Calculated properties

Li5NCl2 (Immm) by HSE06+BSE => binding energy E_bind of the lowest momentum-direct exciton 0.822 eV, photon energy of the first optically allowed exciton resonance 2.908 eV, index of refraction at 589 nm (excitons included) 2.110
Sn4S3Se (P4/mmm) by PBEsol => C44 18.64 GPa, VRH Poisson's ratio 0.270, longitudinal acoustic velocity (polycrystalline average) 4.325 km s⁻¹, aggregate shear-wave velocity V_S 2.428 km s⁻¹, Debye temperature derived from elastic moduli 277.8 K
Ru₂W₃Ta (Cmm2) by SOGGA => density of states N(E) averaged over approximately E_F ± 0.2 eV 0.895 states/eV per atom
MgHg2Se3 (Cmc21) by PBEsol (remark: doubtful: the gap is so narrow that the bands may be inverted) => average electron effective mass 0.03 m_e
Ga₂MoVSc₂ (P4̄m2) by PBEsol => lowest optical-branch frequency at the BZ center (negative for an imaginary mode) 107.8 cm-1
Ba3HfZrTiO9 (P3m1), +2% biaxial strain in the (0001) plane by optB88-vdW => energy difference ΔE with respect to the unstrained lattice 11.64 meV/atom, average of the two in-plane principal stresses (tension taken as positive) 6.359 GPa
Ca4TiN4 (P-1) by r2SCAN50 => calculated minimum direct band gap 5.156 eV
Sn₂BaTl₂Te₄ (C2/m) by r2SCAN+rVV10 => volume 36 Å³ per atom
Sr₄Sb₂O (I4mm), [001] axis strained uniaxially by +2% by r²SCAN (remark: without LO-TO splitting) => ω_max(Γ) 295 cm-1
GaIn₅NP₄As (R3) by HSE06 => volume 23 Å³ per atom
Ti₆O (P3̄1m), [112̄0] axis strained uniaxially by -2% by r²SCAN => volume 15 Å³ per atom [experiment: unstrained Ti6O (P-31m): volume = 15.43 Å³/atom (diffraction)]
Pb₃Sn₂Se₂Te₃ (R3m), [11̄00] axis strained uniaxially by -1.6% by r²SCAN => lowest optical-branch frequency at the BZ center (negative for an imaginary mode) -31.54 cm-1
MgRhZn (Imma) by MACE-MPA-0 (machine-learned potential) => E_form -0.4 eV per atom
Cu2Ga2Sn (P-3m1) by PET-OMat-S (machine-learned potential) (remark: without LO-TO splitting) => ω_max(Γ) 167 cm-1
ZnAg₂CdBa (F222) by HISS => lowest optical-branch frequency at the BZ center (negative for an imaginary mode) 48.09 cm-1
ordered In₀.₅Ga₀.₅As₀.₅P₀.₅ (P4̄m2), [001] axis strained uniaxially by +1.5% by PBEsol => lowest optical-branch frequency at the BZ center (negative for an imaginary mode) 48.20 cm-1
ordered Hg₀.₅Zn₀.₅Te (P4̄m2), +3% biaxial strain parallel to (001), zero out-of-plane strain by evGW@r2SCAN => calculated minimum direct band gap 0.726 eV
AuAg₂Pd₉ (P3̄m1) by LDA (remark: doubtful: it includes the strain energy of another functional's geometry) => E_form 0.0 eV per atom
Zn₂Hg₂CaS₅ (R3m) by HSE06 => calculated minimum direct band gap 1.702 eV
AlIrFeTa (F4̄3m) by PBEsol => volume 14 Å³ per atom
GaYN₂ (P2/m) by PET-MAD-S 1.6 (machine-learned potential) => bulk elastic modulus 175 GPa
Hf₃Ba₄O₁₀ (I4/mmm), [100]–[001] shear strain: +1.5% by vdW-DF2 => energy difference ΔE with respect to the unstrained lattice 0.723 meV/atom, tangential stress 0.941 GPa
Nb2Ti2CN2 (Imm2) by HSE03 => density of states N(E) averaged over approximately E_F ± 0.2 eV 0.381 states/eV per atom
ordered Ge₀.₄Sn₀.₆ (R3m), (0001) biaxial strain, ε = +3% by HSE06 => energy difference ΔE with respect to the unstrained lattice 18.63 meV/atom, average of the two in-plane principal stresses (tension taken as positive) 3.106 GPa
WMoCo2 (Cmmm) by vdW-DF2 (remark: without LO-TO splitting) => ω_max(Γ) 232 cm-1
Ga₆InP₇ (Imm2) by HSE06 => calculated band gap 2.1 eV
NbW (Cmmm) by PBEsol => E_form -0.1 eV per atom
NaCl-type calcium telluride by LDA => volume 30 Å³ per atom [experiment: volume = 31.93 Å³/atom (diffraction)]
LiNbO3-type ZnSnO3 (R3c) by PBEsol => lowest optical-branch frequency at the BZ center (negative for an imaginary mode) 108.9 cm-1
Li₂BeBr₄ (I4̄2m) by r²SCAN (remark: without LO-TO splitting) => ω_max(Γ) 479 cm-1
Ga₃NiLa (I4mm) by vdW-DF2 => density of states N(E) averaged over approximately E_F ± 0.2 eV 0.539 states/eV per atom
Al6SbAs5 (Cm), on the lattice of Ga6SbAs5 by HSE06 => calculated band gap 0.6 eV